Sr2Zn2GeSn [P-6m2], (11-20) surface, 8.9 Å film
functional: DFT-PBEsol
ionization potential (IP): 3.47 eV

BaMnO6W [P312], (11-20) face, thickness t = 10.2 Å
functional: LDA+U
ionization potential (IP): 5.99 eV

GeO4Ti [I-4m2], (100) face, thickness t = 3.7 Å
functional: DFT-HSE06
ionization potential (IP): 9.25 eV

RbClF [I4/mmm], (110) surface, 8.4 Å film
functional: DFT (LDA)
ionization potential (IP): 6.33 eV

As2BaLi2 [I4/mmm], (100) face, thickness t = 11.2 Å
functional: DFT-PBEsol
ionization potential (IP): 2.69 eV

HoVO4 [I41/amd], (110) surface, 10.0 Å film
functional: DFT-PBEsol
ionization potential (IP): 6.62 eV

Br2ClInSr [P2_1/m], (010) face, thickness t = 11.8 Å
functional: DFT-PBEsol
ionization potential (IP): 5.53 eV

CdHg3Te4 [R3m], (11-20) face, thickness t = 6.9 Å
functional: DFT-PBEsol
ionization potential (IP): 4.96 eV

MoSi2O6 [C2/c], (001) surface, 7.3 Å film
functional: vdW-DF-cx
ionization potential (IP): 6.09 eV

Al3As3Ga3PSb2 [Cm], (010) face, thickness t = 12.3 Å
functional: PBEsol+D3
ionization potential (IP): 4.83 eV

perovskite CrInO3, (001) face, thickness t = 10.3 Å
functional: DFT-r2SCAN
remark: not the ground state
ionization potential (IP): 5.08 eV

SrO3 [Aea2], (100) surface, 8.8 Å film
functional: DFT-PBEsol
ionization potential (IP): 4.03 eV

AlAs3In2 [C2], (100) face, thickness t = 12.6 Å
functional: DFT-r2SCAN
ionization potential (IP): 5.29 eV

BiHO6Se2, two-dimensional crystal
functional: r²SCAN+D3(BJ)
remark: doubtful
ionization potential (IP): 6.25 eV

Al5P2Sb3 [Imm2], (100) face, thickness t = 8.3 Å
functional: DFT-r2SCAN
ionization potential (IP): 5.42 eV

FrLuSe2 [R-3m], (11-20) face, thickness t = 4.1 Å
functional: r²SCAN+rVV10
ionization potential (IP): 5.07 eV

Ge2SSe [Pmc21], sheet, 3 layers
functional: SCAN
remark: doubtful
ionization potential (IP): 4.91 eV
observed: Ge2SSe (alloy, Pnma): ionisation energy = 5.6 eV (XPS)

rubidium trichlorostannate [Amm2], (010) face, thickness t = 15.2 Å
functional: DFT-HSE06
remark: doubtful: the cells may differ in a second way, such as a distortion that only some of them made, so their differences needn't come from the stated change
ionization potential (IP): 5.61 eV

MgO3Zn2 [P-3m1], (11-20) face, thickness t = 9.0 Å
functional: TM
ionization potential (IP): 5.03 eV

Cl4HgIn2Pb [C2/m], (010) face, thickness t = 8.7 Å
functional: DFT-r2SCAN
ionization potential (IP): 5.41 eV

F6SrZn2 [C2/m], (010) face, thickness t = 8.0 Å
functional: DFT (LDA)
ionization potential (IP): 7.53 eV

AgSe2Y [P-3m1], (11-20) face, thickness t = 12.1 Å
functional: r²SCAN+D3(BJ)-ATM
ionization potential (IP): 5.42 eV

chalcopyrite AlAs2Ga [I-42d], (110) face, thickness t = 6.0 Å
functional: WC
ionization potential (IP): 5.25 eV

Cl4Cs2I2Te [I4/mmm], (101) face, thickness t = 18.8 Å
functional: optPBE-vdW
ionization potential (IP): 5.96 eV